compound, space group, system, functional, calculated band gap [eV], experiment
hexagonal WSSe, P-6m2, -, PBE+rVV10L, 0.85, "WSSe (P3m1): optical gap 1.9 eV (film, 1 layer, 0 K, photoluminescence)"
WCrO6, -, isolated sheet, DFT (PBE), 0.87, -
delta-AuSn, P63/mmc, +4.5% shear strain between [0001] and [11-20], WC, 0.00, "unstrained AuSn (B8_1, P63/mmc): band gap 0 eV (a metal, no gap)"
monoclinic BiSbS3, C2/m, -, DFT (PBEsol), 0.45, -
GeS, -, sheet, HSE06@PBE, 1.84, -
inverse perovskite Ca3PbO, -, -, PBE0, 0.82, -
Pb2SnHfO6, P4/mmm, -, BLYP, 2.70, -
rhombohedral CsBiF6, R-3, +1.8% shear strain between [1-100] and [0001], HSE06@PBE, 5.07, -
cubic Ba2TiSnO6, Fm-3m, -, DFT-LDA, 3.08, -
zinc blende AlAs, F-43m, "-4.5% biaxial strain in the (110) plane, other dimensions held", HSE06@PBE, 1.52, "unstrained AlAs (cubic, F-43m): band gap 2.16 eV (indirect)"
orthorhombic InAl3As4, Amm2, -, GW (G₀W₀@PBE), 1.75, -
monoclinic In5AlP6, Cm, -1% uniaxial strain along [001], PBE+D3, 1.00, -
wurtzite AlSb, P63mc, +1.5% shear strain between [11-20] and [0001], AM05, 0.96, "unstrained AlSb (zincblende, F-43m): band gap 1.63 eV"
hexagonal ScPbPBr2, P-6m2, at 1.5 GPa, TASK, 1.52, -
hexagonal Ti4ZnPbC2, P-6m2, -2% uniaxial strain along [11-20], DFT (PBE), 0.00, -
hexagonal Ta3Ni3Ge2Si, P-6, -, DFT (PBEsol), 0.00, -